Q: What does HSE06+D3 give for C6H12N2PdS4 in P-1?
A: The volume is 11.4 Å³/atom.

Q: What does PET-OMat-S (machine-learned potential) give for GeSi5 in P2/c?
A: The volume is 20.9 Å³/atom.

Task: estimate the MACE-MPA-0+D3(BJ) (machine-learned potential) result for CBr2Se4 in Pna2_1 (under 0.5 GPa) (remark: doubtful: it relaxed to a cell whose proportions differ from the given one's by over 8%).
Answer: volume 28.0 Å³/atom
Measurements on CBr2Se4 (Pna21) at ambient pressure find a volume of 26.82 Å³/atom (diffraction).

Task: estimate the PET-MAD-S 1.6 (machine-learned potential) result for MgZnSe2 in Pmc21.
Answer: volume 24.5 Å³/atom

Task: estimate the DFT-PBEsol result for Sr2CuSeO6 in I4/m.
Answer: volume 11.7 Å³/atom

Q: What does DFT-r2SCAN give for PbCdTe2 in R3m?
A: The volume is 41.0 Å³/atom.

Q: What does PET-MAD-S 1.6 (machine-learned potential) give for Ca2In in Pnma?
A: The volume is 32.0 Å³/atom.
In the lab, it shows a volume of 32.53 Å³/atom (diffraction).

Q: What does DFT-r2SCAN give for PbWF6 in I4/m?
A: The volume is 20.4 Å³/atom.

Q: What does DFT-r2SCAN give for TaNb2Mo4 in R3m?
A: The volume is 17.1 Å³/atom.

Task: estimate the DFT-PBEsol result for RuAu2O2F4 in C2/m.
Answer: volume 15.6 Å³/atom

Q: What does DFT-PBEsol give for U2PN2 in P-3m1?
A: The volume is 15.5 Å³/atom.

Task: estimate the rVV10 result for B3N2As in R32 ((0001)-plane biaxial strain: -0.75%).
Answer: volume 13.2 Å³/atom